Computed values

In the lab, In3GaAs4 (alloy, F-43m) shows a band gap of 0.57 eV (13 K, photoluminescence).
Q: What does r2SCAN+D3(BJ)-ATM give for In3GaAs4 [Amm2] (remark: doubtful: the gap is so narrow that the bands may be crossed or inverted)?
A: The theoretical smallest direct gap is 0.107 eV.

Q: What does r2SCAN give for RhAu2CsCl6 [R-3, #148] (under 6 GPa pressure) (remark: without LO-TO splitting)?
A: The highest zone-center phonon frequency is 371 cm⁻¹.

Task: estimate the PBEsol+SOC result for Al5Pt4Cu [P4/m, #83].
Answer: density of states within about 0.2 eV of the Fermi level 0.330 states/eV per atom

Task: estimate the r2SCAN result for BeCsAs [P-6m2, #187] (remark: doubtful).
Answer: mean electron effective mass 0.35 electron masses

Q: What does RS-DDH give for HfSnSi2O8 [Cmm2, #35]?
A: The theoretical band gap is 5.40 eV.

Task: estimate the PBEsol result for FeNb5 [P4/mmm, #123] ((001)-plane biaxial strain: +1.6%, cell clamped out of plane).
Answer: lowest optical phonon at the zone centre (negative if imaginary) 59.85 cm⁻¹

Q: What does DD-r2SCANH+SOC give for YHfSbO6 [P312]?
A: The theoretical band gap is 6.40 eV.

Task: estimate the PBEsol result for Zn3HgCd2Te6 [P3m1, #156].
Answer: elastic constant C13 29.06 GPa, elastic constant C33 82.08 GPa, elastic constant C44 15.30 GPa, Poisson's ratio (Hill average) 0.326, longitudinal speed of sound in a polycrystal 3.324 km/s and transverse speed of sound in a polycrystal 1.691 km/s

Task: estimate the rev-vdW-DF2 result for Sc2YLaSb2 [Imma, #74].
Answer: density of states within about 0.4 eV of the Fermi level 1.061 states/eV per atom

Q: What does PBEsol give for SrV2O6 [C2/m]?
A: The mean distance from the Sr site to its 6 nearest neighbours is 2.466 Å.

Task: estimate the PET-OMAD-S (machine-learned potential) result for Zr4CN [I-4m2] (remark: without LO-TO splitting).
Answer: highest zone-center phonon frequency 579 cm⁻¹

Task: estimate the vdW-DF-C09 result for HgZn2YMg [I-4m2, #119].
Answer: volume 19.5 Å³ per atom

Task: estimate the PBEsol result for CSi5 [I-4m2, #119].
Answer: density of states within about 0.2 eV of the Fermi level 0.066 states/eV per atom

Q: What does TPSS give for Pb5C4Ge [I-4m2, #119] ((001)-plane biaxial strain: +1%, cell clamped out of plane)?
A: The theoretical band gap is 0.00 eV.

Q: What does PET-OMat-S (machine-learned potential) give for ordered Cd0.2Hg0.6Zn0.2Te [R3m, #160]?
A: The shear modulus (Hill average) is 15.13 GPa, the Young's modulus (Hill average) is 39.43 GPa, the elastic constant C11 is 56.41 GPa, the elastic constant C12 is 22.08 GPa, the elastic constant C13 is 19.99 GPa and the elastic constant C33 is 63.60 GPa.

Task: estimate the PBEsol result for Rb2LuScS4 [P-3m1].
Answer: formation energy -1.83 eV per atom

Q: What does HSEsol give for ordered Mg0.5Cd0.5Se [P-4m2, #115] (biaxial ε_∥ = -2.4%, (001) plane)?
A: The theoretical band gap is 2.31 eV.

Q: What does PET-MAD-S 1.6+D3(BJ) (machine-learned potential) give for Rb2K2AgF5 [C2/m, #12] (remark: without LO-TO splitting)?
A: The highest zone-center phonon frequency is 269 cm⁻¹.

When CsYCdSe3 (Cmcm) is measured, the optical gap is 2.54 eV (for light along the 11.1 Å axis, at an unstated temperature, by optical absorption, on a single crystal).
Q: What does r2SCAN50 give for CsYCdSe3 [Cmcm]?
A: The theoretical band gap is 5.59 eV.

Q: What does rVV10 give for GeSb2Te4 [R3m, #160] (sheared by +1.5% between the [1-100] and [0001] axes)?
A: The lowest optical phonon at the zone centre (negative if imaginary) is 31.22 cm⁻¹.

Q: What does PBEsol give for ZnCoHf2Ge2 [P3m1, #156]?
A: The lowest optical phonon at the zone centre (negative if imaginary) is 116.5 cm⁻¹, the resistivity from phonons at 300 K (in the basal plane) is 93.28 μΩ cm, the resistivity from phonons at 300 K (along c) is 145.9 μΩ cm, the electron-phonon coupling constant λ is 0.601 and the electrons' mean free path at 300 K is 1.936 nm.

Task: estimate the r2SCAN+D3(BJ) result for Sr4AsBiO [I4mm, #107] (remark: doubtful).
Answer: hole mass (harmonic mean over directions) 0.328 m_e

Q: What does HSE06@PBE give for In2GaN3 [P-3m1] (+2% biaxial strain in the (0001) plane, other dimensions held)?
A: The theoretical smallest direct gap is 1.238 eV.

Task: estimate the r2SCAN result for CoIrV [P63/mmc, #194] (biaxial ε_∥ = +1.5%, (0001) plane).
Answer: density of states within about 0.2 eV of the Fermi level 0.655 states/eV per atom, energy relative to the unstrained cell 10.85 meV/atom and mean in-plane stress, positive in tension 9.209 GPa

Task: estimate the PBEsol result for SnNi6V [P4/mmm, #123].
Answer: elastic constant C33 291.1 GPa, elastic constant C44 112.0 GPa, Poisson's ratio (Hill average) 0.304, longitudinal speed of sound in a polycrystal 6.016 km/s, transverse speed of sound in a polycrystal 3.191 km/s and elastic Debye temperature 468.9 K

Task: estimate the PBEsol result for ordered Mg0.4Cd0.2Hg0.2Zn0.2Te [Cm, #8].
Answer: bulk modulus 40 GPa

Task: estimate the AFQMC result for SrCsCO3F [P-6m2, #187].
Answer: cohesive energy 5.321 eV/atom

Q: What does HSE06 give for CaBa2F6 [Immm, #71]?
A: The theoretical band gap is 8.66 eV.

Task: estimate the PBEsol result for SrPbSO6 [P312] (remark: without LO-TO splitting).
Answer: highest zone-center phonon frequency 700 cm⁻¹

Task: estimate the HSE06+D3(BJ) result for Au3SF2 [Immm, #71].
Answer: volume 16.4 Å³ per atom

Task: estimate the HSE06 result for LaCu2Ga3 [P6/mmm] (+1.6% biaxial strain in the (10-10) plane).
Answer: volume 18.0 Å³ per atom

Task: estimate the HSE06 result for dolomite-type BaB2SnO6.
Answer: theoretical smallest direct gap 6.025 eV